Calculated properties

formula & space group & functional & result & measured \\
\hline
TaLaN$_2$S & P4mm & DFT-PBEsol & arithmetic mean of the Voigt and Reuss shear moduli 49.14 GPa; modulus of elasticity (Hill average) 128.8 GPa; elastic tensor component C$_{11}$ 222.9 GPa; elastic tensor component C$_{12}$ 109.6 GPa; elastic tensor component C$_{13}$ 77.10 GPa & - \\
ordered K$_{0.5}$Na$_{0.5}$TaO$_3$ & Fm-3m & DFT-PBEsol & arithmetic mean of the Voigt and Reuss shear moduli 123.0 GPa; modulus of elasticity (Hill average) 307.6 GPa; elastic tensor component C$_{11}$ 464.7 GPa; elastic tensor component C$_{12}$ 76.06 GPa; elastic tensor component C$_{44}$ 89.74 GPa & - \\
AuLi$_2$As & P6$_3$/mmc & PET-OMat-S (machine-learned potential) & arithmetic mean of the Voigt and Reuss shear moduli 23.93 GPa; modulus of elasticity (Hill average) 61.98 GPa; elastic tensor component C$_{11}$ 116.9 GPa; elastic tensor component C$_{12}$ 66.15 GPa; elastic tensor component C$_{13}$ 9.60 GPa; elastic tensor component C$_{33}$ 78.96 GPa & - \\
diamond-cubic germanium & - & PET-OMAD-S (machine-learned potential) & arithmetic mean of the Voigt and Reuss shear moduli 39.44 GPa; modulus of elasticity (Hill average) 97.97 GPa; elastic tensor component C$_{11}$ 101.6 GPa; elastic tensor component C$_{12}$ 44.11 GPa; elastic tensor component C$_{44}$ 48.73 GPa; Poisson's ratio (Voigt–Reuss–Hill average) 0.242 & shear modulus 54.5 GPa (isotropic aggregate from single-crystal elastic data), Young's modulus 131.6 GPa (isotropic aggregate from single-crystal elastic constants), C11 128.35 GPa (single crystal, 298 K), C12 47.9 GPa (single crystal, 293 K, ultrasonic), C44 67.1 GPa (at room temperature, by ultrasonic waves, on a single crystal), Poisson's ratio 0.27 (diamond, 300 K) \\
ordered Mg$_{0.5}$Cd$_{0.5}$SiAs$_2$ & I-4 & PET-MAD-S 1.6 (machine-learned potential) & arithmetic mean of the Voigt and Reuss shear moduli 32.50 GPa; modulus of elasticity (Hill average) 82.94 GPa; elastic tensor component C$_{11}$ 96.80 GPa; elastic tensor component C$_{12}$ 45.65 GPa; elastic tensor component C$_{13}$ 48.97 GPa; elastic tensor component C$_{33}$ 77.33 GPa & - \\
In$_3$Hg$_2$Au$_3$Te$_8$ & P-4 & DFT-PBEsol & arithmetic mean of the Voigt and Reuss shear moduli 15.01 GPa; modulus of elasticity (Hill average) 40.77 GPa; elastic tensor component C$_{11}$ 59.86 GPa; elastic tensor component C$_{12}$ 42.15 GPa; elastic tensor component C$_{13}$ 42.17 GPa; elastic tensor component C$_{33}$ 59.27 GPa & - \\
ordered BeZn$_{0.5}$Cd$_{0.5}$Te$_2$ & Pm & MACE-MPA-0 (machine-learned potential) & arithmetic mean of the Voigt and Reuss shear moduli 23.76 GPa; modulus of elasticity (Hill average) 61.76 GPa; Poisson's ratio (Voigt–Reuss–Hill average) 0.300; longitudinal sound speed in the polycrystalline material 3.958 km s⁻¹; transverse elastic wave velocity in the polycrystal 2.117 km s⁻¹; Debye temperature derived from elastic moduli 232.8 K & - \\
NiMoHf$_2$ & P4/mmm & MACE-MPA-0 (machine-learned potential) & arithmetic mean of the Voigt and Reuss shear moduli 55.83 GPa; modulus of elasticity (Hill average) 147.4 GPa; elastic tensor component C$_{11}$ 244.6 GPa; elastic tensor component C$_{12}$ 103.6 GPa; elastic tensor component C$_{13}$ 82.54 GPa; elastic tensor component C$_{33}$ 209.3 GPa & - \\
AlAgMgTe$_3$ & Cm & DFT-PBEsol & arithmetic mean of the Voigt and Reuss shear moduli 13.90 GPa; modulus of elasticity (Hill average) 37.72 GPa; Poisson's ratio (Voigt–Reuss–Hill average) 0.356; longitudinal sound speed in the polycrystalline material 3.595 km s⁻¹; transverse elastic wave velocity in the polycrystal 1.698 km s⁻¹ & - \\
LaAlF6 & Fm-3m & SevenNet-l3i5 (machine-learned potential) & arithmetic mean of the Voigt and Reuss shear moduli 27.94 GPa; modulus of elasticity (Hill average) 75.11 GPa; elastic tensor component C$_{11}$ 192.2 GPa; elastic tensor component C$_{12}$ 24.53 GPa; elastic tensor component C$_{44}$ 10.45 GPa; Poisson's ratio (Voigt–Reuss–Hill average) 0.344 & - \\
RhCoTa$_{10}$ & I4/mmm & PET-OMat-S (machine-learned potential) & arithmetic mean of the Voigt and Reuss shear moduli 51.43 GPa; modulus of elasticity (Hill average) 141.9 GPa; maximum zone-centre vibrational frequency of the computational cell 179.5 cm^-1; formation energy referenced to the P4/mmm phases of Ta$_5$Rh and Ta$_5$Co 4.733 meV per atom; Poisson's ratio (Voigt–Reuss–Hill average) 0.380; longitudinal sound speed in the polycrystalline material 4.098 km s⁻¹ & - \\
Cu$_3$Co$_2$Ti$_3$ & P-62m & PET-OMat-S (machine-learned potential) & arithmetic mean of the Voigt and Reuss shear moduli 51.28 GPa; modulus of elasticity (Hill average) 137.2 GPa; elastic tensor component C$_{11}$ 223.1 GPa; elastic tensor component C$_{12}$ 101.5 GPa; elastic tensor component C$_{13}$ 109.6 GPa; elastic tensor component C$_{33}$ 182.6 GPa & - \\
CaAsN & P2$_1$/m & DFT-r2SCAN & arithmetic mean of the Voigt and Reuss shear moduli 36.71 GPa; modulus of elasticity (Hill average) 93.13 GPa; Poisson's ratio (Voigt–Reuss–Hill average) 0.269; longitudinal sound speed in the polycrystalline material 5.460 km s⁻¹; transverse elastic wave velocity in the polycrystal 3.071 km s⁻¹; Debye temperature derived from elastic moduli 385.7 K & - \\
Co$_2$VNbSb$_2$ & P-4m2 & MACE-MPA-0 (machine-learned potential) & arithmetic mean of the Voigt and Reuss shear moduli 65.72 GPa; modulus of elasticity (Hill average) 172.2 GPa; elastic tensor component C$_{11}$ 238.1 GPa; elastic tensor component C$_{12}$ 115.5 GPa; elastic tensor component C$_{13}$ 99.25 GPa; elastic tensor component C$_{33}$ 258.9 GPa & - \\
CoMnZrGe & F-43m & DFT-PBEsol & arithmetic mean of the Voigt and Reuss shear moduli 86.83 GPa; modulus of elasticity (Hill average) 227.4 GPa; elastic tensor component C$_{11}$ 325.3 GPa; elastic tensor component C$_{12}$ 135.7 GPa; elastic tensor component C$_{44}$ 81.87 GPa; Poisson's ratio (Voigt–Reuss–Hill average) 0.309 & - \\
AuCd-type PtNb & - & PET-OMAD-S (machine-learned potential) & arithmetic mean of the Voigt and Reuss shear moduli 99.60 GPa; modulus of elasticity (Hill average) 260.4 GPa; Poisson's ratio (Voigt–Reuss–Hill average) 0.307; longitudinal sound speed in the polycrystalline material 4.883 km s⁻¹; transverse elastic wave velocity in the polycrystal 2.574 km s⁻¹; Debye temperature derived from elastic moduli 340.7 K & - \\